{"compound": "Be2Cd2ZnHgS6", "space_group": "Cm", "system": "+2.25% shear strain between [100] and [010]", "method": "LDA", "calculated band gap [eV]": 1.1}
{"compound": "HgSe", "space_group": "Pnma, orthorhombic", "system": "-1.5% biaxial strain in the (100) plane", "method": "r2SCAN+D3(BJ)", "volume per atom [Å3/atom]": 27, "experiment": "unstrained HgSe (F-43m): volume 27.98 Å³/atom (diffraction)"}